Calculations on LuTaO4 in I-4m2 with DFT (LDA) yield a volume per atom of 13.7 Å3/atom. As measured, LuTaO4 (P2/c) has a volume of 11.92 Å³/atom (diffraction).
Calculations on TaNb3N4 in P-6m2 (uniaxially strained by +1.6% along [11-20]) with PET-MAD-S 1.6 (machine-learned potential) yield a volume per atom of 10.8 Å3/atom.
With DFT-PBEsol, we obtain for MnCoAl2 in P4/mmm (+1.2% isotropic strain within the (110) plane) a relative change in the (110) interplanar spacing of -1.107 %.
Calculations on low cristobalite (SiO2) (uniaxially strained by -1% along [001]) with Vashishta (force field) yield a volume per atom of 13.4 Å3/atom. As measured, unstrained SiO2 (P41212) has a volume of 14.27 Å³/atom (296 K, diffraction).
Calculations on ZrHf3Si4 in Pm with DFT-PBE yield a volume per atom of 17.3 Å3/atom.
Calculations on CsCNS in Pnma (-0.5% isotropic strain within the (001) plane) with HSE06@PBE yield a theoretical VBM–CBM gap of 5.39 eV.
With DFT-PBEsol, we obtain for 2H-BaMnO3 in P63/mmc (at 4.5 GPa) (remark: not the ground state) a relative change in volume ΔV/V_0 of -4.389 %.
Calculations on BaCo2Bi2O8 in R-3 with DFT-r2SCAN yield a theoretical k-mesh bandgap (can be wider than the actual bandgap, values under 0.1 eV given as 0) of 0.00 eV.
With AM05, we obtain for Al4PAs3 in P-4m2 a volume per atom of 22.3 Å3/atom.
Calculations on body-centered tetragonal Sn in I4/mmm (uniaxially strained by -1.2% along [100]) with AM05 yield a theoretical VBM–CBM gap of 0.00 eV. In the lab, unstrained Sn (α, Fd-3m) shows a band gap of 0.0 eV (300 K).
With DFT-PBEsol, we obtain for Mn5O8 in C2/m (+2% isotropic strain within the (001) plane) (remark: doubtful: this method may have relaxed the cell to another structure than the given one) a cell length a of 9.757 Å, a unit-cell edge length b of 5.771 Å, a c-axis lattice parameter of 4.802 Å, a calculated density of 5.033 g/cm3, a mean distance to the closest neighbouring atom of 1.890 Å and a shortest Mn nearest-neighbour distance of 1.867 Å. Experiment gives Mn5O8 (C2/m) a = 10.325 Å (9 K, neutron powder diffraction, on the paper's own axes). Experiment gives unstrained Mn5O8 (monoclinic, C2/m) a density of 4.85 g/cm³ (293 K).
Calculations on SnSi5Ge6 in Cm with MACE-MPA-0 (machine-learned potential) yield a volume per atom of 22.8 Å3/atom.
Calculations on CdZn5S6 in P3m1 with DFT-r2SCAN yield a volume per atom of 20.5 Å3/atom.
With DFT-PBEsol, we obtain for CSi3O8 in Cmmm a calculated density of 4.139 g/cm3, a mean distance to the closest neighbouring atom of 1.688 Å, a cell length a of 5.879 Å, a unit-cell edge length b of 5.910 Å, a c-axis lattice parameter of 5.179 Å and a ⟨d⟩ from the C site to its 6 NNs of 1.682 Å.
Calculations on Ga2AlN2As in P3m1 with WC (remark: doubtful: it includes the strain energy of another functional's geometry) yield an E_form of -0.40 eV/atom.
With DFT-PBE, we obtain for rhombohedral perovskite LaAlO3 (under uniaxial strain of +3% in the [0001] direction, other dimensions fixed) a theoretical E_g (direct) of 4.067 eV. When unstrained LaAlO3 (R-3c) is measured, the band gap is 5.6 eV (single crystal, optical measurement).
With PET-MAD-S 1.6+D3(BJ) (machine-learned potential), we obtain for SiH in P-3m1 (remark: without LO-TO splitting) a highest optical phonon frequency at Γ of 2191 cm^-1.
With WC, we obtain for Ge3NbO8 in P-4m2 a theoretical VBM–CBM gap of 0.00 eV.
With PET-OMAD-S (machine-learned potential), we obtain for Pb2ZnH6 in I4/mmm a volume per atom of 10.9 Å3/atom.
Calculations on CaCo6B4 in P6/mmm with DFT-PBE yield a volume per atom of 11.3 Å3/atom.
With DFT-PBE, we obtain for MnFeC2O6 in R-3 (-1.5% isotropic strain within the (0001) plane) a cell length a of 4.691 Å, a c-axis lattice parameter of 15.86 Å, a calculated density of 3.805 g/cm3, a mean distance to the closest neighbouring atom of 1.470 Å, a shortest O nearest-neighbour distance of 1.296 Å and a largest O–ligand distance in the first coordination shell of 1.296 Å.
With DFT-PBE, we obtain for Li2SrGeS4 in I-42m ((001)-plane biaxial strain: +1.6%, cell clamped out of plane) a hole effective mass (harmonic mean over directions) of 0.754 mₑ.
With DFT-PBEsol, we obtain for Cu2TlS2 in I4/mmm a volume per atom of 18.2 Å3/atom. As measured, it has a volume of 19.09 Å³/atom (diffraction).
With SevenNet-l3i5 (machine-learned potential), we obtain for Pb2HfTiO6 in Pmm2 (uniaxially strained by +1% along [010]) a volume per atom of 14.0 Å3/atom.
With DFT-HSE06, we obtain for NaAuRe2O8 in I-4 a theoretical E_g (direct) of 2.469 eV.
With DFT (LDA), we obtain for OsSe2 in Pnnm a B_0 of 171 GPa.
With DFT (LDA), we obtain for WMoO6 in Pmm2 (under uniaxial strain of +1.5% in the [001] direction, other dimensions fixed) an E(ε) − E(0) of 2.421 meV per atom and a uniaxial tensile stress (negative in compression) of 3.444 GPa.
Calculations on Mo2VN3 in Pmn21 with PET-OMat-S (machine-learned potential) (remark: without LO-TO splitting) yield a highest optical phonon frequency at Γ of 648 cm^-1.
Calculations on Ba2SrNi6P6 in Immm with DFT-PBE yield an E_form of -0.80 eV/atom.
With DFT-PBEsol, we obtain for Cd4HgSe5 in Cm a ⟨d⟩ from the Se site to its 4 NNs of 2.642 Å.
Calculations on Ta2Cr3CN4 in Amm2 with revPBE (remark: doubtful: it includes the strain energy of another functional's geometry) yield an E_form of -0.41 eV/atom.
Calculations on ThO2 in Fm-3m (+3.6% shear strain between [001] and [110]) with PET-MAD-S 1.6 (machine-learned potential) yield a lowest zone-center optical phonon frequency (negative if imaginary) of 255.1 cm^-1.